First-principles data

Crystal  Space group  Case  Functional  Remark  Result  experimental value
alpha-magnesium metal  -  (11-20) biaxial strain, ε = -3.6%  rSCAN  -  lowest q = 0 optical phonon frequency ν_opt (minus sign if imaginary) 130.1 cm^-1  -
ordered PbGe2.5Si2.5  P3m1, #156  -  LDA  -  density of states within about 0.4 eV of the Fermi energy 0.114 states/eV per atom  -
iron sesquisulfide  R-3c, #167  -  PBEsol  -  a-axis lattice constant 5.764 angstrom; lattice parameter c 13.71 angstrom; density ρ 5.249 g cm⁻³; mean NN distance 2.212 angstrom  Fe2S3 (phase not stated): density 4.3 g/cm³ (given as specific gravity)
Mg3ZnSi4N8  P1, #1  -  optB88-vdW  -  E_f -1.3 eV/atom  -
cubic cobalt monoxide  Fm-3m, #225  -  r²SCAN  not the ground state  density of states within about 0.2 eV of the Fermi energy 1.791 states/eV per atom; Fermi-surface average of v_F 0.903 10⁵ m/s; spin polarization P close to the Fermi level -99.74 %; maximum local spin moment 2.642 Bohr magnetons  ordered moment 3.8 μB (rock salt, for Co)
ordered Si0.5Sn0.5  R-3m, #166  (11-20) biaxial strain, ε = +1%  PET-OMat-S (machine-learned potential)  -  lowest q = 0 optical phonon frequency ν_opt (minus sign if imaginary) 52.26 cm^-1  -
Li2MnCoP2  P-4m2, #115  -  WC  -  density of states within about 0.2 eV of the Fermi energy 0.550 states/eV per atom  -
CrMoN2  P-3m1, #164  (10-10) biaxial strain, ε = -0.5%  PBE  doubtful  density of states within about 0.2 eV of the Fermi energy 0.679 states/eV per atom; Fermi-surface average of v_F 4.336 10⁵ m/s; total energy per atom referenced to zero strain 1.168 meV/atom; half-trace of the in-plane stress tensor (compression negative) -3.865 GPa  -
ordered Ga0.25Al0.75Sb  Pmm2, #25  -  PBEsol  -  volume per atom 28 A^3/atom  -
SnW2S3Se3  -  sheet  rVV10  doubtful  electron work function 5.7 eV  -
HfZr5N6  P-6m2  -  PBEsol  -  volume per atom 12 A^3/atom  -
CsPbCl2Br perovskite  P4/mmm, #123  -3% uniaxial deformation along [100]  SevenNet-l3i5 (machine-learned potential)  -  total energy per atom referenced to zero strain 5.277 meV/atom; uniaxial stress (tension positive) -1.489 GPa  -
MoSSe  -  2D slab  MACE-MPA-0 (machine-learned potential)  without LO-TO splitting  ω_max(Γ) 410 cm^-1  -
GST124  R3m, #160  -  rVV10  -  lowest q = 0 optical phonon frequency ν_opt (minus sign if imaginary) 33.71 cm^-1  -
zinc-blende GaN  F-43m  +1.6% uniaxial strain along [001]  Tersoff (force field)  without LO-TO splitting  ω_max(Γ) 783 cm^-1  unstrained GaN (F-43m): highest zone-centre phonon 552 cm⁻¹
ordered Ga0.5Al0.5Sb  Pmc21, #26  -  HSE06@PBE  -  calculated minimum direct band gap 0.952 eV  -